{"formula": "SnAlF7", "sg": "Imma", "xc": "r²SCAN", "mean voltage with Li down to 1.5 V [V]": 3.13, "capacity for Li down to 1.5 V [mAh/g]": 385, "change of volume with Li down to 1.5 V [%]": 16}
{"formula": "Ag2SrAs2O7", "sg": "P1", "xc": "r²SCAN", "formation energy [eV/atom]": -1.47}
{"formula": "Ho4Ga2AlSi2", "sg": "Amm2", "xc": "r²SCAN", "remark": "4f moments left out; the magnetic order is undecided", "largest atomic moment [μB]": 0.06, "magnetisation [T]": 0.02, "size of the spin polarisation at Fermi level [%]": 20}
{"formula": "Fe3WNbHf", "sg": "R3m", "xc": "r²SCAN", "theoretical band gap [eV]": 0.00}
{"formula": "Ca2Fe2O5", "sg": "P-3m1", "xc": "r2SCAN+U", "volume [Å³/atom]": 12.8, "observed": "Ca2Fe2O5 (Pnma): volume = 12.46 Å³/atom (diffraction)"}
{"formula": "CoS", "sg": "P4/nmm", "xc": "r2SCAN+rVV10", "density [g/cm³]": 4.82, "energy above competing phases [meV/atom]": 144, "cohesive energy [eV/atom]": 4.37, "states at Fermi level [per eV per atom]": 0.53, "observed": "CoS (P63/mmc): density = 5.95 g/cm³, cohesive energy = 805 kJ/mol (heats of formation)"}
{"formula": "V2Ti4Sr5KN12", "sg": "P4mm", "case": "double counting: fixed, bands: r2scan, kelvin: 600", "xc": "r2SCAN+DMFT at 600 K with a fixed double counting, paramagnetic", "paramagnet's gap by DMFT [eV]": 0.0, "paramagnet's largest lasting local moment along one axis by DMFT [μB]": 0.53, "largest instantaneous local moment along one axis by DMFT [μB]": 1.67}
{"formula": "MgHg3O4", "sg": "P-1", "xc": "r2SCAN+rVV10", "volume [Å³/atom]": 14.5}